Within HSE06 hybrid DFT, the (11-20) surface of CdInAlO4 (space group R3m) (6.7 Å film) is found to have an E_vac − E_VBM of 7.05 eV.
The (100) surface of hafnium titanate (space group I-4m2) (slab thickness = 5.9 Å) was studied in GGA-PBE, where its E_vac − E_VBM equals 6.63 eV.
Within PBE+D3(BJ), a two-dimensional structure of indium monotelluride (space group R3m) (number of layers: 2) is found to have an E_vac − E_VBM of 4.99 eV.
The (11-20) surface of BaMgC2O6 (space group R-3m) (10.1 Å film) was studied in GGA-PBEsol, where its E_vac − E_VBM equals 6.59 eV.
Within GGA-PBE, the (11-20) surface of PdPtTe2 (space group R3m) (4.0 Å film) is found to have an E_vac − E_VBM of 5.20 eV.
The (001) surface of rock-salt magnesium telluride (slab thickness = 11.9 Å) was studied in r2SCAN meta-GGA, where its E_vac − E_VBM equals 5.28 eV.
A sheet of Ge2SiP3 (space group Cm) (1 layer) was studied in HSE06@PBE, where its E_vac − E_VBM equals 6.02 eV.
Within r2SCAN+D3(BJ), a two-dimensional structure of SbAsP2 (space group P1) (layer count 1) (remark: doubtful) is found to have an E_vac − E_VBM of 3.93 eV.
Within revPBE, a two-dimensional structure of ZrSnS4 is found to have an E_vac − E_VBM of 6.53 eV.
Within r2SCAN+rVV10, the (010) surface of Ga3AlN3P (space group Cm) (slab thickness = 5.0 Å) is found to have an E_vac − E_VBM of 5.54 eV.
Within r2SCAN meta-GGA, the (110) surface of WSiO4 (space group I41md) (slab thickness = 6.5 Å) is found to have an E_vac − E_VBM of 4.88 eV.
Within GGA-PBE, the (10-10) surface of wurtzite AlP (space group P63mc) (6.7 Å film) is found to have an E_vac − E_VBM of 5.77 eV.
A two-dimensional structure of 2H-WSSe (space group P63mc) (number of layers: 3) was studied in HSE06 hybrid DFT (remark: doubtful), where its E_vac − E_VBM equals 4.09 eV.
The (11-20) surface of In2GaAl2As5 (space group R3m) (slab thickness = 8.3 Å) was studied in GGA-PBEsol, where its E_vac − E_VBM equals 5.15 eV.
The (100) surface of GaAlN2 (space group Pmn21) (slab thickness = 4.7 Å) was studied in GGA-PBEsol, where its E_vac − E_VBM equals 5.53 eV.
Within revTPSS, the (110) surface of zinc-blende SiGe (3.9 Å layer with hydrogen surface passivation) is found to have an E_vac − E_VBM of 5.06 eV.
Within PBE+D4, the (11-20) surface of CsRbH2 (space group R-3m) (8.6 Å film) is found to have an E_vac − E_VBM of 2.98 eV.
Within GGA-PBE, the (100) surface of anatase hafnium oxide (slab thickness = 7.9 Å) is found to have an E_vac − E_VBM of 6.68 eV.
Within r2SCAN meta-GGA, a sheet of BP (space group P63/mmc) (2 layers) is found to have an E_vac − E_VBM of 5.33 eV.
A two-dimensional structure of BiSbTe3 (space group R3m) (number of layers: 3) was studied in RPBE+D3 (remark: doubtful), where its E_vac − E_VBM equals 4.58 eV.
Within GGA-PBE, the (110) surface of zinc-blende gallium phosphide (slab thickness = 5.8 Å) is found to have an E_vac − E_VBM of 5.40 eV. When it is measured, the ionisation energy is 6.01 eV ((110) face).
Within DFT-LDA, a two-dimensional structure of Janus SnSSe (number of layers: 2) (remark: doubtful) is found to have an E_vac − E_VBM of 6.58 eV.
Within GGA-PBEsol, the (100) surface of Cs2CuNbSe4 (space group Fddd) (slab thickness = 5.7 Å) is found to have an E_vac − E_VBM of 3.90 eV.
Within GGA-PBEsol, the (100) surface of ZrO2 (space group P42/nmc) (9.0 Å film) is found to have an E_vac − E_VBM of 5.15 eV.
The (11-20) surface of wurtzite indium nitride (space group P63mc) (slab thickness = 3.5 Å) was studied in RPBE, where its E_vac − E_VBM equals 5.26 eV.
Within HSE06 hybrid DFT, the (11-20) surface of InGa3AlP5 (space group R3m) (slab thickness = 5.9 Å) is found to have an E_vac − E_VBM of 5.89 eV.
Within DFT-LDA, the (10-10) surface of hexagonal diamond silicon (space group P63/mmc) (16.7 Å layer with hydrogen surface passivation) is found to have an E_vac − E_VBM of 4.43 eV.
Within GGA-PBE, the (110) surface of chromium vanadate (space group I41md) (slab thickness = 4.6 Å) is found to have an E_vac − E_VBM of 5.96 eV.
Within revTPSS, the (11-20) surface of Sn2SeTe (space group R-3m) (4.3 Å film) is found to have an E_vac − E_VBM of 4.79 eV.
Within DFT-LDA, the (010) surface of titanium dioxide (space group Pnma) (slab thickness = 7.5 Å) is found to have an E_vac − E_VBM of 8.04 eV. As measured, TiO2 (phase not stated) has an ionisation energy of 7.3 eV.
The (111) surface of cubic magnesium stannide (slab thickness = 3.9 Å) was studied in r2SCAN meta-GGA, where its E_vac − E_VBM equals 3.80 eV.
A two-dimensional structure of antimony trisulfide (space group P-3m1) (layer count 1) was studied in PBE+D3(BJ), where its E_vac − E_VBM equals 5.83 eV.